Calculated properties

Q: What does vdW-DF-cx give for the neutral Zn self-interstitial in ordered Cd₀.₅Zn₀.₅Se₀.₈₇₅Te₀.₁₂₅ (Pmm2) (simulation box of 32 atoms)?
A: The calculated widest gap near the Fermi level is 0.419 eV and the calculated gap between filled and empty levels is 0.019 eV.

Q: What does HSE06 give for substitutional Ge on the Ga site in ordered CuIn₀.₅Ga₀.₅Se₂ (I4̄2m) (1 of 4 replaced)?
A: The calculated widest gap near the Fermi level is 0.352 eV and the calculated gap between filled and empty levels is 0.000 eV.

Q: What does r2SCAN give for the neutral Cs vacancy in Cs₂PbF₆ (cesium lead fluoride) (P3̄m1) (simulation box of 27 atoms)?
A: The calculated widest gap near the Fermi level is 4.490 eV and the calculated gap between filled and empty levels is 0.000 eV.

Q: What does r2SCAN give for Na substituting for Ge in α-quartz GeO2 (P3121) (1 in 9) (remark: doubtful)?
A: The calculated widest gap near the Fermi level is 2.097 eV.
Experiment gives undoped GeO2 (hexagonal, quartz type, P3121) a band gap of 6.6 eV.

Task: estimate the LDA result for substitutional N on the S site in ordered Cd₀.₂₅Zn₀.₇₅S₀.₅Se₀.₅ (P4̄m2) (1 of 8 replaced).
Answer: calculated widest gap near the Fermi level 0.928 eV and calculated gap between filled and empty levels 0.000 eV

Task: estimate the PBEsol0 result for substitutional Co on the Ca site in fluorite calcium difluoride (1 of 8 replaced) (remark: doubtful).
Answer: calculated widest gap near the Fermi level 6.747 eV
In experiments on undoped CaF2 (Fm-3m), the optical gap is 11.2 eV (VUV reflectance).

Q: What does optB88-vdW give for substitutional Ge on the Al site in double perovskite strontium aluminum niobate (1 of 4 replaced)?
A: The calculated widest gap near the Fermi level is 2.896 eV and the calculated gap between filled and empty levels is 0.000 eV.

Task: estimate the HSE06 result for substitutional Co on the Pt site in Sr₂PtH₄ (strontium platinum hydride) (I4/mmm) (1 of 5 replaced) (remark: doubtful).
Answer: calculated widest gap near the Fermi level 1.006 eV